Q: What does optB88-vdW give for wurtzite GaN (+2.4% uniaxial strain along [1-100], other dimensions held) (remark: without LO-TO splitting)?
A: The highest Γ-point phonon frequency is 642 cm-1.
Measurements on unstrained GaN (P63mc) find a highest zone-centre phonon of 692 cm⁻¹ (300 K, inelastic x-ray scattering).

Task: estimate the rev-vdW-DF2 result for WMoTe₄ (tungsten molybdenum telluride) [P6̄m2] (at 4.5 GPa) (remark: without LO-TO splitting).
Answer: highest Γ-point phonon frequency 291 cm-1

Q: What does r²SCAN give for AlBNP [P3m1] (remark: without LO-TO splitting)?
A: The highest Γ-point phonon frequency is 833 cm-1.

Q: What does PBE give for delta-WN [P-6m2] (+1.5% uniaxial strain along [11-20]) (remark: without LO-TO splitting)?
A: The highest Γ-point phonon frequency is 460 cm-1.

Q: What does rigid-ion Morse (force field) give for anatase TiO₂ (-1% uniaxial strain along [001]) (remark: without LO-TO splitting)?
A: The highest Γ-point phonon frequency is 773 cm-1.
In the lab, unstrained TiO2 (anatase, I41/amd) shows a highest zone-centre phonon of 639 cm⁻¹ (powder, Raman).

Q: What does PBE give for MgZnW2O8 [P2] (+3% biaxial strain in the (001) plane, other dimensions held) (remark: without LO-TO splitting)?
A: The highest Γ-point phonon frequency is 847 cm-1.

Task: estimate the LDA result for Pb₄S₃Se [R3̄m] (remark: without LO-TO splitting).
Answer: highest Γ-point phonon frequency 234 cm-1

Task: estimate the MACE-MPA-0 (machine-learned potential) result for KVSe₂ (potassium vanadium selenide) [C2/c] (remark: doubtful: it relaxed to a cell whose proportions differ from the given one's by over 8%; without LO-TO splitting).
Answer: highest Γ-point phonon frequency 277 cm-1

Task: estimate the LDA result for SnGe (tin germanide) [P6₃mc] (+1.6% uniaxial strain along [11-20], other dimensions held) (remark: without LO-TO splitting).
Answer: highest Γ-point phonon frequency 235 cm-1

Task: estimate the PBE result for WO₂ (tungsten oxide) [P2₁/c] (remark: without LO-TO splitting).
Answer: highest Γ-point phonon frequency 695 cm-1

Task: estimate the PBE result for Li₂MnCoP₂ (lithium manganese cobalt phosphide) [P4̄m2] (+1% biaxial strain in the (001) plane, other dimensions held) (remark: without LO-TO splitting).
Answer: highest Γ-point phonon frequency 404 cm-1

Q: What does PBEsol give for SiGeO₄ [I4₁md] (-2% uniaxial strain along [001]) (remark: without LO-TO splitting)?
A: The highest Γ-point phonon frequency is 884 cm-1.

Task: estimate the PBEsol result for TeMoO₆ [P4mm] (on the lattice of WMoO6) (remark: without LO-TO splitting).
Answer: highest Γ-point phonon frequency 964 cm-1

Q: What does PBE give for alpha-Al2O3 [R-3c] (-3.6% biaxial strain in the (0001) plane, other dimensions held) (remark: without LO-TO splitting)?
A: The highest Γ-point phonon frequency is 800 cm-1.
When unstrained Al2O3 (corundum, R-3c) is measured, the highest zone-centre phonon is 751 cm⁻¹ (ceramic, Raman backscattering).

Task: estimate the PET-OMat-S+D3(BJ) (machine-learned potential) result for Hf₂ZrS₆ (hafnium zirconium sulfide) [C2/m] (-4.5% biaxial strain in the (001) plane, other dimensions held) (remark: without LO-TO splitting).
Answer: highest Γ-point phonon frequency 358 cm-1

Q: What does optB88-vdW give for 3R-MoS₂ (remark: without LO-TO splitting)?
A: The highest Γ-point phonon frequency is 447 cm-1.
Experiment gives MoS2 (P63/mmc) a highest zone-centre phonon of 470 cm⁻¹ (300 K, infrared reflectivity).

Task: estimate the GFN1-xTB (tight binding) result for Al₆P₅As [C222] (remark: without LO-TO splitting).
Answer: highest Γ-point phonon frequency 404 cm-1

Task: estimate the PET-OMat-S+D3(BJ) (machine-learned potential) result for 4H-ZnS [P6₃mc] (+0.8% biaxial strain in the (0001) plane) (remark: without LO-TO splitting).
Answer: highest Γ-point phonon frequency 343 cm-1
As measured, unstrained ZnS (F-43m) has a highest zone-centre phonon of 276.9 cm⁻¹ (inelastic neutron scattering at room temperature).

Q: What does PBE+D3(BJ) give for CdSnPAs [R3m] (remark: doubtful: differences from other cells or methods may come from unequal k-meshes, smearings or other settings; without LO-TO splitting)?
A: The highest Γ-point phonon frequency is 309 cm-1.

Q: What does PBEsol give for NbP (niobium phosphide) [I4₁md] (+1.5% biaxial strain in the (110) plane) (remark: without LO-TO splitting)?
A: The highest Γ-point phonon frequency is 382 cm-1.
When unstrained NbP (I41md) is measured, the highest zone-centre phonon is 391 cm⁻¹ (single crystal, Raman at room temperature).

Task: estimate the PBEsol result for Sn3SeTe2 [P-3m1] (at 4 GPa) (remark: without LO-TO splitting).
Answer: highest Γ-point phonon frequency 156 cm-1

Q: What does PET-OMAD-S (machine-learned potential) give for Hf₆CN₃ [Pm] (remark: without LO-TO splitting)?
A: The highest Γ-point phonon frequency is 615 cm-1.

Task: estimate the PET-MAD-S 1.6 (machine-learned potential) result for the Ta-Nb compound Ta₇Nb [Im3̄m] (remark: without LO-TO splitting).
Answer: highest Γ-point phonon frequency 172 cm-1

Q: What does MACE-MPA-0 (machine-learned potential) give for the Ti-Ir-Co compound TiIrCo₂ [P4/mmm] (remark: without LO-TO splitting)?
A: The highest Γ-point phonon frequency is 248 cm-1.